At the DFT (PBE) level, InAlAsSb (Pmm2) (+1% biaxial strain in the (001) plane) (remark: without LO-TO splitting) shows a highest optical phonon frequency at Γ of 312 1/cm.

At the r2SCAN meta-GGA level, trigonal Al₂AsP (P3m1, No. 156) (remark: without LO-TO splitting) shows a highest optical phonon frequency at Γ of 462 1/cm.

According to DFT (PBEsol), monoclinic Ge₅Si₃Sn₂ (C2, No. 5) (remark: without LO-TO splitting) has a highest optical phonon frequency at Γ of 389 1/cm.

In the lab, BaO3Ti (P4mm) at ambient pressure shows a highest zone-centre phonon of 515 cm⁻¹ (single crystal, Raman). According to DFT (PBEsol), tetragonal BaO₃Ti (P4mm, No. 99) (under 2 GPa) (remark: without LO-TO splitting) has a highest optical phonon frequency at Γ of 507 1/cm.

At the PBE+D3(BJ) level, orthorhombic K₂Se₃ (Cmc2₁, No. 36) (-3% biaxial strain parallel to (010)) (remark: without LO-TO splitting) shows a highest optical phonon frequency at Γ of 234 1/cm.

According to PBE+D3(BJ), 1T-PtSe2 (P-3m1) (-3% uniaxial strain along [1-100]) (remark: without LO-TO splitting) has a highest optical phonon frequency at Γ of 221 1/cm.

At the GFN1-xTB (tight binding) level, trigonal Ge₃Sn (P3m1, No. 156) (remark: without LO-TO splitting) shows a highest optical phonon frequency at Γ of 240 1/cm.

According to vdW-DF-cx, tetragonal Cd₂SSe (P4̄m2, No. 115) (+3% biaxial strain parallel to (001)) (remark: without LO-TO splitting) has a highest optical phonon frequency at Γ of 256 1/cm.

According to GFN1-xTB (tight binding), rhombohedral Co₃PtSi₄ (R3, No. 146) (remark: without LO-TO splitting) has a highest optical phonon frequency at Γ of 391 1/cm.

Measurements on MgS (Fm-3m) at ambient pressure find a highest zone-centre phonon of 240 cm⁻¹ (infrared spectroscopy). According to PET-OMAD-S (machine-learned potential), rocksalt MgS (under 10 GPa) (remark: without LO-TO splitting) has a highest optical phonon frequency at Γ of 329 1/cm.

According to PET-OMat-S (machine-learned potential), orthorhombic AlInN₃Y (Imm2, No. 44) (remark: without LO-TO splitting) has a highest optical phonon frequency at Γ of 575 1/cm.

According to DFT-LDA, rhombohedral MgO₂Zn (R3̄m, No. 166) (remark: without LO-TO splitting) has a highest optical phonon frequency at Γ of 553 1/cm.

At the DFT (PBEsol) level, cubic BaO₆SrZr₂ (Fm3̄m, No. 225) (remark: without LO-TO splitting) shows a highest optical phonon frequency at Γ of 820 1/cm.

According to PET-MAD-S 1.6 (machine-learned potential), hexagonal Cl₃P₃Pb₂Zr₂ (P6̄m2, No. 187) (remark: without LO-TO splitting) has a highest optical phonon frequency at Γ of 324 1/cm.

Measurements on unstrained O2Zr (tetragonal, P42/nmc) find a highest zone-centre phonon of 648 cm⁻¹ (powder, Raman spectroscopy). At the DFT (PBEsol) level, tetragonal O₂Zr (P4₂/nmc, No. 137) (+2% uniaxial deformation along [110], cell otherwise fixed) (remark: without LO-TO splitting) shows a highest optical phonon frequency at Γ of 630 1/cm.

According to MACE-MPA-0 (machine-learned potential), a sheet of AlCuI₄ (both in-plane lattice constants changed by +0.5%) (remark: without LO-TO splitting) has a highest optical phonon frequency at Γ of 280 1/cm.

At the PET-OMat-S (machine-learned potential) level, orthorhombic CuMgO₂ (Pmc2₁, No. 26) (remark: without LO-TO splitting) shows a highest optical phonon frequency at Γ of 553 1/cm.

When unstrained O4TiZr (zirconium titanate, Zr/Ti disordered, Pbcn) is measured, the highest zone-centre phonon is 790 cm⁻¹ (powder, Raman spectroscopy). At the DFT (PBE) level, tetragonal O₄TiZr (I4̄m2, No. 119) (+3% [001] uniaxial strain) (remark: without LO-TO splitting) shows a highest optical phonon frequency at Γ of 643 1/cm.

According to PET-OMat-S (machine-learned potential), monoclinic C₃Ge₅Si₈ (Pm, No. 6) (remark: without LO-TO splitting) has a highest optical phonon frequency at Γ of 743 1/cm.

According to DFT (PBEsol), Mg8S5Se3 (P3m1) (remark: without LO-TO splitting) has a highest optical phonon frequency at Γ of 404 1/cm.

Experiment gives AlN (F-43m) a highest zone-centre phonon of 646 cm⁻¹ (film, infrared spectroscopic ellipsometry). At the DFT (PBEsol) level, wurtzite AlN (P63mc) (remark: without LO-TO splitting) shows a highest optical phonon frequency at Γ of 718 1/cm.

According to DFT (PBE), a sheet of ClInPTa (both in-plane lattice constants changed by +1.5%) (remark: without LO-TO splitting) has a highest optical phonon frequency at Γ of 431 1/cm.

At the PET-MAD-S 1.6 (machine-learned potential) level, Hg2PF (R3m) (remark: without LO-TO splitting) shows a highest optical phonon frequency at Γ of 294 1/cm.

According to SevenNet-l3i5+D3(BJ) (machine-learned potential), trigonal PbTe₄Zn₃ (P3m1, No. 156) (remark: without LO-TO splitting) has a highest optical phonon frequency at Γ of 183 1/cm.

When unstrained O2Ti (anatase, I41/amd) is measured, the highest zone-centre phonon is 639 cm⁻¹ (powder, Raman). At the Buckingham (force field) level, anatase (O₂Ti) (-1% biaxial strain parallel to (110)) (remark: without LO-TO splitting) shows a highest optical phonon frequency at Γ of 836 1/cm.

According to PBE+D3(BJ), CdI2-type HfSe₂ (-1.6% biaxial strain parallel to (0001)) (remark: without LO-TO splitting) has a highest optical phonon frequency at Γ of 227 1/cm.

According to MACE-MPA-0 (machine-learned potential), monoclinic GeHfP₄Sn₂ (Cm, No. 8) (remark: without LO-TO splitting) has a highest optical phonon frequency at Γ of 394 1/cm.

As measured, Si0.5Ge0.5 (diamond-type random alloy, Fd-3m) has a highest zone-centre phonon of 490 cm⁻¹ (film, 300 K, Raman scattering). According to DFT (PBEsol), wurtzite SiGe (P63mc) (-0.75% uniaxial strain along [1-100]) (remark: without LO-TO splitting) has a highest optical phonon frequency at Γ of 407 1/cm.

At the EAM (force field) level, tetragonal Al₂Pt (I4/mmm, No. 139) ((001) plane strained biaxially by -3%, remaining dimensions unchanged) (remark: without LO-TO splitting) shows a highest optical phonon frequency at Γ of 300 1/cm.

At the MACE-MPA-0 (machine-learned potential) level, tetragonal HfO₆Pb₂Ru (I4mm, No. 107) (remark: without LO-TO splitting) shows a highest optical phonon frequency at Γ of 752 1/cm.

According to DFT (PBE), orthorhombic Li₂NbO₆Ta (Pmm2, No. 25) (remark: without LO-TO splitting) has a highest optical phonon frequency at Γ of 848 1/cm.

At the PET-OMat-S (machine-learned potential) level, orthorhombic MoN₂V (Pmm2, No. 25) (remark: without LO-TO splitting) shows a highest optical phonon frequency at Γ of 607 1/cm.